First-principles data

Compound & Space group & System & Method & Remark & Result & experimental value \\
\hline
Zr2HfCN2 & I4/mmm & on the lattice of Ti2HfCN2 & PBEsol & - & electronic density of states near the Fermi level (within about 0.2 eV) 0.234 states/eV per atom & - \\
Hf2ZrCN2 & P3m1 & - & LDA & - & electronic density of states near the Fermi level (within about 0.2 eV) 0.274 states/eV per atom & - \\
trigonal Nb4Si2CN & #164 & - & RPBE & - & electronic density of states near the Fermi level (within about 0.2 eV) 0.418 states/eV per atom & - \\
D022 NbPd3 & I4/mmm & - & PBE & - & electronic density of states near the Fermi level (within about 0.2 eV) 0.493 states/eV per atom; mean carrier speed at the Fermi energy 4.416 10⁵ m/s & - \\
hexagonal Ta2VN3 & #187 & - & AM05+SOC & doubtful & electronic density of states near the Fermi level (within about 0.2 eV) 0.073 states/eV per atom & - \\
trigonal CoCuAl3 & #156 & - & PBEsol & - & electronic density of states near the Fermi level (within about 0.2 eV) 0.272 states/eV per atom; VRH shear modulus G 87.65 GPa; Young's modulus E in the Hill approximation 215.8 GPa; C11 244.8 GPa; C12 84.28 GPa; C13 63.33 GPa & - \\
cubic ZrN & - & (001) plane strained biaxially by -3%, remaining dimensions unchanged & PBEsol & - & electronic density of states near the Fermi level (within about 0.2 eV) 0.305 states/eV per atom; mean carrier speed at the Fermi energy 10.70 10⁵ m/s; free-carrier plasma energy averaged over all directions 9.359 eV; Drude ħω_p (ab-plane component) 9.469 eV; ω_p ∥ c 9.136 eV; ρ × λ (directional average) 6.284 10⁻¹⁶ Ω m² & ZrN (Fm-3m): plasma energy = 8.08 eV (film, Drude-Lorentz fit to a published dielectric function) \\
tetragonal WMo3 & #123 & - & LDA & - & electronic density of states near the Fermi level (within about 0.2 eV) 0.576 states/eV per atom; mean carrier speed at the Fermi energy 6.071 10⁵ m/s & - \\
AlB2-type HfB2 & - & - & PBEsol & - & electronic density of states near the Fermi level (within about 0.2 eV) 0.099 states/eV per atom; VRH shear modulus G 256.0 GPa; Young's modulus E in the Hill approximation 580.7 GPa; C11 623.6 GPa; C12 66.71 GPa; C13 132.3 GPa & shear modulus = 223 GPa (ceramic), Young's modulus = 497 GPa (polycrystal) \\
tetragonal Ta3Ru2Ga & #123 & - & LDA & - & electronic density of states near the Fermi level (within about 0.2 eV) 0.679 states/eV per atom & - \\
cubic W3Ag & #221 & - & PBEsol & - & electronic density of states near the Fermi level (within about 0.2 eV) 0.553 states/eV per atom; mean carrier speed at the Fermi energy 6.330 10⁵ m/s & - \\
CaRu2P2 & I4/mmm & - & PBEsol & - & electronic density of states near the Fermi level (within about 0.2 eV) 0.287 states/eV per atom; free-carrier plasma energy averaged over all directions 4.221 eV; Drude ħω_p (ab-plane component) 3.892 eV; ω_p ∥ c 4.811 eV; ρ × λ (directional average) 17.34 10⁻¹⁶ Ω m²; basal-plane ρλ 20.20 10⁻¹⁶ Ω m² & - \\